Simulation summary

N8 Pb1 Si5 in R-3m, #166 was studied in r2SCAN meta-GGA, where its hole mass (harmonic mean over directions) equals 0.955 m_e.
Within GGA-PBEsol, Au2CuIn3Sn6 in Cm is found to have a volume of 24.7 Å³ per atom.
Within MACE-MPA-0 (machine-learned potential), Al5 As4 Sb1 in Cm, #8 is found to have a lowest optical phonon at the zone centre (negative if imaginary) of 70.97 cm⁻¹.
Within GGA-PBE, C2 Si1 Ti1 in P63mc, #186 ([0001] axis strained uniaxially by +1.5%) is found to have a mean transverse strain of -0.304 %.
Within GGA-PBEsol, In1 N1 (uniaxial [1-100] strain of +1.5%, laterally clamped) is found to have a lowest optical phonon at the zone centre (negative if imaginary) of 84.75 cm⁻¹.
Within SevenNet-l3i5 (machine-learned potential), Al3 As3 Ga1 In2 N3 in Cm, #8 is found to have an elastic Debye temperature of 290.3 K.
Within rev-vdW-DF2, wurtzite CdTe is found to have a volume of 35.4 Å³ per atom. Experimentally, CdTe (F-43m) has a volume of 34.01 Å³/atom (diffraction).
O6 Ru1 Sr2 Zr1 in C2/m, #12 ([100] axis strained uniaxially by +2%) was studied in GGA-PBE, where its longest distance from O to its first shell of neighbours equals 2.105 Å and its mean transverse strain equals -0.589 %.
beta-CoAl (under 10 GPa pressure) was studied in BLYP (remark: doubtful), where its mean Fermi velocity equals 2.886 10⁵ m/s.
Within GGA-PBEsol, Ce1 O2 in I41/amd, #141 is found to have a volume of 17.7 Å³ per atom. Measurements on Ce1 O2 (Fm-3m) find a volume of 13.19 Å³/atom (295 K, diffraction).
cubic CoSe2 in Pa-3 (+2% uniaxial strain along [111]) was studied in GGA-PBE, where its volume equals 16.9 Å³ per atom. As measured, unstrained CoSe2 (Pa-3) has a volume of 16.76 Å³/atom (diffraction).
Hf1 Se4 Zr1 in C2/m, #12 (+1% (100) biaxial strain) was studied in PBE+D3(BJ) (remark: without LO-TO splitting), where its highest zone-center phonon equals 232 cm⁻¹.
Within GGA-PBE, Pd2 Pt1 Si4 Ti1 in Pm, #6 ([010] axis strained uniaxially by -3%) is found to have a density of states within about 0.2 eV of the Fermi level of 0.572 states/eV per atom.
Within GGA-PBEsol, Ge3S2Se in I4/mmm (remark: without LO-TO splitting) is found to have a highest zone-center phonon of 195 cm⁻¹.
Within LAK, Nb4 Si12 Ti1 Zr1 in P2, #3 is found to have a density of states within about 0.4 eV of the Fermi level of 0.248 states/eV per atom.
Within GGA-PBE, O3 Sc1 Y1 in R-3c, #167 is found to have a density of 4.216 g/cm³, a mean distance to the nearest neighbour of 2.030 Å, a lattice constant a of 5.746 Å, a lattice constant c of 15.03 Å and a mean distance from the Y site to its 6 nearest neighbours of 2.266 Å. Experiment gives O3 Sc1 Y1 (perovskite, Pnma) a density of 4.931 g/cm³ (from unit-cell volume).